Simulation summary

Formula & Space group & System & Theory & Remark & Result & experiment \\
\hline
CdI2-type HfTe$_2$ & - & - & r²SCAN+rVV10 & - & rigidity modulus 21 GPa; Young's modulus of elasticity 50 GPa & - \\
orthorhombic lithium molybdenum oxide LiMo$_2$O$_4$ & Imm2 & - & DFT-HSE06 & - & E$_{form}$ -1.9 eV atom⁻¹ & - \\
monoclinic Li$_2$ZnGeO$_4$ & Pc & - & r²SCANh & - & static ε$_r$ 6 & - \\
tetragonal CuGa$_2$AsSe$_2$ & I$\bar{4}$m2 & temperature: 300, mass of: Se, mass: 127.6 & Boltzmann equation in r²SCAN, with Se's mass set to 127.6 & - & coherence fraction κ$_C$/(κ$_P$ + κ$_C$) at 300 K from r2SCAN BTE calculations with one element's mass modified 0.62 %; four-phonon scattering fraction for heat-carrying modes at 300 K from the Boltzmann transport equation with r2SCAN and an altered atomic mass for one element 15.8 %; mean free path Λ$_{50}$ at which the normalized cumulative κ$_{lat}$ reaches 0.5 (r²SCAN BTE, one element's mass modified, T = 300 K) 94.9 nm; r2SCAN phonon thermal conductivity in the a direction at 300 K from Boltzmann transport theory with one element's mass artificially altered 11.26 W/m·K; b-axis lattice thermal conductivity at 300 K (BTE, r2SCAN) with the atomic mass of one element changed 11.26 W/m·K; c-axis lattice thermal conductivity at 300 K from the Boltzmann transport equation in r2SCAN with the atomic mass of one element altered 6.49 W/m·K & - \\
beta-Nb$_2$C(21$\bar{3}$1) slab & - & - & DFT-r2SCAN & - & workfunction 3.7 eV & - \\
Sr2GeS4 & Ama2 & - & DFT-r2SCAN & - & lattice thermal conductivity κ$_a$ at 300 K from r2SCAN BTE calculations 0.56 W/m·K; κ$_{ph}$(300 K) parallel to b from the Peierls–Boltzmann equation at the r²SCAN level 0.57 W/m·K; phonon thermal conductivity along the c axis at 300 K from r2SCAN Boltzmann transport calculations 0.60 W/m·K; phonon MFP at 50% of cumulative κ$_L$ at 300 K from the Boltzmann transport equation with r2SCAN 4.0 nm; mean κ$_{lat}$ at 300 K with no phonon–isotope scattering (r2SCAN phonon BTE) 0.58 W/m·K; four-phonon scattering rate of heat-carrying phonons normalized to their total rate at 300 K (Boltzmann equation, r2SCAN functional) 18.8 % & - \\
ε-Ag$_2$V$_4$O$_{11}$ & - & - & DFT-r2SCAN & - & phonon thermal conductivity κ$_{ph}$ in the direction where it is highest, from the Boltzmann equation with r2SCAN at 300 K 3.14 W/m·K & - \\
HgCd2Te3 & Cmc21 & (310) surface & DFT-r2SCAN & - & γ$_{surf}$ 0.2 J/m² & - \\
orthorhombic intermetallic V$_3$Sn & Cmcm & - & DFT-r2SCAN & - & magnetic moment per atom 0.1 μB per atom & - \\
antifluorite Li$_2$O & - & - & r²SCANh & without LO-TO splitting & highest-frequency Γ mode without LO–TO splitting 551 1/cm & highest zone-centre phonon = 520 cm⁻¹ (antifluorite, powder, Raman spectroscopy) \\
tetragonal niobium silicide Nb$_3$Si$_2$ & P4/mbm & - & DFT-r2SCAN & - & magnetic moment per atom 0.0 μB per atom & - \\
DyPaO4 & P4/mmm & - & DFT-HSE06 & 4f levels left out & calculated E$_{gap}$ 4.0 eV & - \\
CdSb-type ZnAs(001) slab & - & - & DFT-r2SCAN & - & γ$_{surf}$ 0.5 J/m² & - \\
trigonal lithium nickel oxide Li$_2$NiO$_2$ & P$\bar{3}$m1 & - & Boltzmann equation in r²SCAN+U & - & κ$_C$/(κ$_P$ + κ$_C$) at T = 300 K (r2SCAN+U phonon BTE) 2.69 %; mean relative phonon linewidth at 300 K (BTE, r2SCAN+U) 1.87 % & - \\
cubic scandium gallium oxide Sc$_3$GaO & Pm$\bar{3}$m & - & r²SCAN, with independent particles & - & optical constant k of the film at 193 nm 2.12; film RI at 193 nm 0.94 & - \\
K5AuI4 & I4/mmm & - & DFT-HSE06 & - & calculated minimum direct energy gap 3.65 eV & - \\
Fe3AlSi2 & P6/mmm & - & DFT-r2SCAN & - & calculated E$_{gap}$ 0.0 eV & - \\
monoclinic hafnium titanium carbide Hf$_2$Ti$_2$C$_3$ & C2/m & - & r²SCAN+rVV10 & - & calculated density 8.97 g/cm^3; E$_{hull}$ (compound itself excluded from the hull) 14 meV per atom; atomization energy per atom 7.60 eV atom⁻¹; density of states at the Fermi level 0.34 per eV per atom & - \\
chalcopyrite LiInSe$_2$ & I$\bar{4}$2d & - & Boltzmann equation in the hybrid HSE06 & - & relative weight of the Wigner coherence term in κ$_{lat}$ at 300 K (BTE with the HSE06 hybrid functional) 1.15 %; lattice thermal conductivity anisotropy ratio κ$_{max}$/κ$_{min}$ at 300 K (BTE, HSE06) 1.40; κ$_L$ along the lowest-κ$_L$ direction (HSE06, 300 K) 6.52 W/m·K; mean ratio of phonon linewidth to phonon frequency at 300 K from the Boltzmann equation with HSE06 force constants 1.22 %; mean phonon thermal conductivity at 300 K from Boltzmann transport with the HSE06 hybrid functional 7.40 W/m·K & LiInSe2 (Pna21): thermal conductivity = 4.9 W/(m K) (295 K) \\
tetragonal niobium rhenium boride Nb$_2$ReB$_2$ & P4/mbm & - & the Boltzmann equation for a metal (r²SCAN, scaled by Ziman's formula, with PBEsol's spin-orbit correction) & - & electrical resistivity due to phonon scattering at 77 K in the Ziman approximation, using r2SCAN with any correction for spin-orbit interaction 2.10 μΩ cm & - \\
chalcopyrite CuAlSe$_2$ & - & carriers: holes & PBEsol, with HSE06's band energies & - & percentage of hole resistivity due to acoustic phonon scattering (rounded to the nearest 5%) 0.00 %; m*$_{DOS}$,h (HSE06 bands) 0.78 m_0 & - \\
rhombohedral tantalum molybdenum oxide Ta$_2$Mo$_2$O$_{11}$ & R$\bar{3}$m & - & DD-RSH-CAM with spin-orbit coupling & - & calculated E$_{gap}$ 5.3 eV & - \\
CuAl3Sb2Te2 & P-4m2 & (001) surface & DFT-r2SCAN & - & γ$_{surf}$ 0.3 J/m² & - \\
orthorhombic Cu$_2$SnTeS$_2$ & Cmc2$_1$ & - & r²SCAN+rVV10 & - & calculated density 5.45 g/cm^3; E$_{hull}$ (compound itself excluded from the hull) 54 meV per atom; atomization energy per atom 3.70 eV atom⁻¹ & - \\